{"compound": "SnSi5C6", "space_group": "Cm", "method": "GGA-PBEsol", "calculated smallest direct gap [eV]": 1.164}
{"compound": "Pt3ZnO6", "space_group": "Cmmm, orthorhombic", "system": "uniaxial [100] strain of +1.5%", "method": "HSE06@PBE", "calculated smallest direct gap [eV]": 1.276}
{"compound": "KSrCO3F", "space_group": "P-6m2, hexagonal", "system": "+2% (11-20) biaxial strain", "experiment": "unstrained KSrCO3F (P-6m2): optical gap 6.36 eV (single crystal, UV transmission cut-off wavelength)", "method": "LAK", "calculated smallest direct gap [eV]": 4.122}
{"compound": "Sr2AlNbO6 (strontium aluminum niobate)", "space_group": "P4/mmm, tetragonal", "system": "uniaxially strained by +1.5% along [100], zero transverse strain", "method": "HSE06@PBE", "calculated smallest direct gap [eV]": 3.049}
{"compound": "Cd6S5Se", "space_group": "P3m1, trigonal", "method": "HSE06@PBE", "calculated smallest direct gap [eV]": 1.626}
{"compound": "Sc2InN3", "space_group": "I4/mmm, tetragonal", "method": "GGA-PBEsol", "calculated smallest direct gap [eV]": 0.461}
{"compound": "spinel MgRh2O4", "method": "GGA-PBEsol", "calculated smallest direct gap [eV]": 1.048}
{"compound": "HfSi2C3", "space_group": "P3m1, trigonal", "method": "HSE06@PBE", "calculated smallest direct gap [eV]": 1.825}
{"compound": "GaAlN2", "space_group": "P3m1", "method": "r2SCAN meta-GGA", "calculated smallest direct gap [eV]": 3.319}
{"compound": "PbMg5S3Se3", "space_group": "Cm, monoclinic", "method": "r2SCAN meta-GGA", "calculated smallest direct gap [eV]": 2.821}
{"compound": "Zn4STe2Se", "space_group": "Pmm2, orthorhombic", "method": "PBE+D3", "calculated smallest direct gap [eV]": 0.959}
{"compound": "YbMg2SbBi", "space_group": "P3m1, trigonal", "system": "uniaxial [0001] strain of -0.75%", "method": "HSE06 hybrid DFT", "remark": "4f levels left out", "calculated smallest direct gap [eV]": 1.444}